DFT results

C2 Hf3 (space group P6₃/mmc) / PET-OMAD-S (machine-learned potential) / volume per atom 15.0 Å³/atom
Ca1 Li1 Sb1 (space group P4/nmm) / DFT (PBEsol) / volume per atom 24.4 Å³/atom
Co6 Fe2 Ni1 Si3 (space group I4/mmm), uniaxially strained by +2% along [100], zero transverse strain / DFT (PBEsol) / density of electronic states g(E) within roughly 0.4 eV on either side of the Fermi level 0.894 states/eV per atom / spin polarization around the Fermi energy -45.28 % / maximum local spin moment 2.725 μB / σ_uniaxial (tensile > 0) 7.381 GPa
Mn1 Se6 Sr2 Ti1 (space group Fm3̄m) / DFT-LDA / volume per atom 22.7 Å³/atom
LiCl (space group P63mc) / MACE-MPA-0 (machine-learned potential) / volume per atom 21.5 Å³/atom [measured: LiCl (Fm-3m): volume 17.00 Å³/atom (diffraction)]
As1 In6 Sb5 (space group P3m1) / r2SCAN meta-GGA (remark: doubtful: it includes the strain energy of another functional's geometry) / E_form -0.24 eV atom⁻¹
glaserite-type K₃NaCr₂O₈, +3% strain applied along the [0001] axis / DFT-LDA (remark: doubtful) / CBM effective mass 4.73 m₀
matlockite-type SrFCl / PBE+D4 / computed band gap 5.95 eV